Calculated properties

Calculations on a Sr2SnO4(110) slab (Cmce) (10.4 Å thin film) with DFT (PBEsol) yield a calculated band-gap energy of 2.24 eV. In the lab, bulk Sr2SnO4 (Cmce) shows an optical gap of 4.6 eV (roughly, at an unstated temperature, by optical absorption).

Calculations on a NiAuIn2(11-20) slab (P-3m1) (4.2 Å thin film) with DFT (PBEsol) yield a WF of 4.32 eV.

With WC, we obtain for Hf2Co4Ga3 (C2/m) a calculated band-gap energy of 0.00 eV.

Calculations on neutral H in an interstitial position (H_i) in Ba3ZrCr2O9 (P-3m1) (30-atom simulation cell, with respect to the elemental phases) with HSE06 hybrid DFT (remark: doubtful: it includes the strain energy of another functional's geometry) yield a formation energy E_f of 2.64 eV.